With DFT (r2SCAN), we obtain for CaCoF$_{6}$ (R$\bar{3}$m) (on the lattice of BaCoF6) (remark: without LO-TO splitting) a maximum zone-center phonon frequency (no LO-TO splitting) of 530 cm-1.
With HSE12s+SOC, we obtain for Cs$_{2}$RbSbF$_{6}$ (Fm$\bar{3}$m) (remark: without LO-TO splitting) a maximum zone-center phonon frequency (no LO-TO splitting) of 466 cm-1.
With DFT (LDA), we obtain for YNiB$_{2}$ (Amm2) (remark: without LO-TO splitting) a maximum zone-center phonon frequency (no LO-TO splitting) of 1029 cm-1.
With MACE-MPA-0 (machine-learned potential), we obtain for Cu$_{4}$HgO$_{5}$ (I4/m) (remark: without LO-TO splitting) a maximum zone-center phonon frequency (no LO-TO splitting) of 535 cm-1.
With DFT (PBEsol), we obtain for Cu$_{2}$HgPbS$_{4}$ (I$\bar{4}$2m) (remark: without LO-TO splitting) a maximum zone-center phonon frequency (no LO-TO splitting) of 293 cm-1.
Calculations on MgGeP2O8 (C2/m) (+2% uniaxial strain along [001], other dimensions held) with DFT (PBEsol) (remark: without LO-TO splitting) yield a maximum zone-center phonon frequency (no LO-TO splitting) of 1213 cm-1.
With DFT (PBEsol), we obtain for CdHg$_{6}$S$_{7}$ (R3m) (remark: without LO-TO splitting) a maximum zone-center phonon frequency (no LO-TO splitting) of 287 cm-1.
Calculations on hexagonal BN (+1.2% biaxial strain in the (0001) plane) with r2SCAN+rVV10 (remark: without LO-TO splitting) yield a maximum zone-center phonon frequency (no LO-TO splitting) of 1297 cm-1. When unstrained BN (hexagonal, AA' stacking, P63/mmc) is measured, the highest zone-centre phonon is 1367 cm⁻¹ (infrared spectroscopy).
With PET-OMat-S (machine-learned potential), we obtain for Al7N3Sb4 (R3) (on the lattice of Ga7N3Sb4) (remark: without LO-TO splitting) a maximum zone-center phonon frequency (no LO-TO splitting) of 493 cm-1.
With DFT (r2SCAN), we obtain for YAu$_{2}$Ge$_{2}$ (I4/mmm) (at 6 GPa) (remark: without LO-TO splitting) a maximum zone-center phonon frequency (no LO-TO splitting) of 316 cm-1.
Calculations on Ti$_{4}$RhAu$_{3}$ (I4/mmm) with DFT (PBEsol) (remark: without LO-TO splitting) yield a maximum zone-center phonon frequency (no LO-TO splitting) of 278 cm-1.
With rev-vdW-DF2, we obtain for IrPdCuGa (F$\bar{4}$3m) (+2% biaxial strain in the (001) plane, other dimensions held) (remark: without LO-TO splitting) a maximum zone-center phonon frequency (no LO-TO splitting) of 188 cm-1.
Calculations on Cd$_{2}$SiTe$_{4}$ (I$\bar{4}$2m) with PET-MAD-S 1.6+D3(BJ) (machine-learned potential) (remark: without LO-TO splitting) yield a maximum zone-center phonon frequency (no LO-TO splitting) of 356 cm-1.
With DFT (PBEsol), we obtain for KCo$_{2}$P$_{2}$ (I4/mmm) (remark: without LO-TO splitting) a maximum zone-center phonon frequency (no LO-TO splitting) of 404 cm-1.
With PET-OMat-S (machine-learned potential), we obtain for NbV$_{2}$Si (Ama2) (remark: without LO-TO splitting) a maximum zone-center phonon frequency (no LO-TO splitting) of 321 cm-1.
With PET-OMat-S (machine-learned potential), we obtain for ZrNi$_{3}$Si$_{2}$ (P6/mmm) (remark: without LO-TO splitting) a maximum zone-center phonon frequency (no LO-TO splitting) of 438 cm-1.
With hybrid DFT (HSE06), we obtain for PbGe$_{2}$S$_{2}$Se (Cmc2$_{1}$) (on the lattice of PbSn2S2Se) (remark: without LO-TO splitting) a maximum zone-center phonon frequency (no LO-TO splitting) of 323 cm-1.
Calculations on AuIn$_{3}$As$_{2}$Te$_{2}$ (P$\bar{4}$m2) with DFT (PBEsol) (remark: without LO-TO splitting) yield a maximum zone-center phonon frequency (no LO-TO splitting) of 205 cm-1.
Calculations on Ti$_{2}$Mo$_{2}$Se$_{5}$Te$_{3}$ (P3m1) (+3% biaxial strain in the (0001) plane, other dimensions held) with rVV10 (remark: without LO-TO splitting) yield a maximum zone-center phonon frequency (no LO-TO splitting) of 293 cm-1.
Calculations on MoAg (Amm2) with PET-OMat-S (machine-learned potential) (remark: without LO-TO splitting) yield a maximum zone-center phonon frequency (no LO-TO splitting) of 238 cm-1.
Calculations on Cu2CdSnSe3Te (Cm) (-1.5% biaxial strain in the (010) plane, other dimensions held) with DFT (r2SCAN) (remark: without LO-TO splitting) yield a maximum zone-center phonon frequency (no LO-TO splitting) of 230 cm-1.
With BEEF-vdW, we obtain for AgGaSe$_{2}$ (P$\bar{4}$m2) (remark: without LO-TO splitting) a maximum zone-center phonon frequency (no LO-TO splitting) of 253 cm-1. When AgGaSe2 (I-42d) is measured, the highest zone-centre phonon is 252.1 cm⁻¹ (polarised infrared spectroscopy).
With DFT (PBEsol), we obtain for MgSe (R3m) (+0.8% uniaxial strain along [1-100]) (remark: without LO-TO splitting) a maximum zone-center phonon frequency (no LO-TO splitting) of 306 cm-1.
Calculations on CaO2 (C2/c) with DFT (PBEsol) (remark: without LO-TO splitting) yield a maximum zone-center phonon frequency (no LO-TO splitting) of 888 cm-1.
Calculations on MgZn$_{3}$Se$_{3}$Te (P3m1) (+1% biaxial strain in the (11-20) plane) with DFT (r2SCAN) (remark: without LO-TO splitting) yield a maximum zone-center phonon frequency (no LO-TO splitting) of 300 cm-1.
With WC, we obtain for KMg$_{4}$SbBi$_{2}$ (P4/mmm) (+2.4% uniaxial strain along [001]) (remark: without LO-TO splitting) a maximum zone-center phonon frequency (no LO-TO splitting) of 261 cm-1.
With DFT (PBEsol), we obtain for Zr$_{2}$TaSiC$_{4}$ (P3m1) (remark: without LO-TO splitting) a maximum zone-center phonon frequency (no LO-TO splitting) of 753 cm-1.
Calculations on Y$_{3}$LiAl$_{2}$ (P4/mmm) with PET-MAD-S 1.6 (machine-learned potential) (remark: without LO-TO splitting) yield a maximum zone-center phonon frequency (no LO-TO splitting) of 318 cm-1.
Calculations on V4WRu (Cmmm) (-1% biaxial strain in the (001) plane) with DFT (r2SCAN) (remark: without LO-TO splitting) yield a maximum zone-center phonon frequency (no LO-TO splitting) of 348 cm-1.
With DFT (r2SCAN), we obtain for SnHfSi2O7 (C2) (remark: without LO-TO splitting) a maximum zone-center phonon frequency (no LO-TO splitting) of 1023 cm-1.
Calculations on L11 CuNi (R$\bar{3}$m) with DFT (PBEsol) (remark: without LO-TO splitting) yield a maximum zone-center phonon frequency (no LO-TO splitting) of 298 cm-1.
Calculations on WSi3C4 (Amm2) (-4.5% biaxial strain in the (001) plane, other dimensions held) with DFT (r2SCAN) (remark: without LO-TO splitting) yield a maximum zone-center phonon frequency (no LO-TO splitting) of 933 cm-1.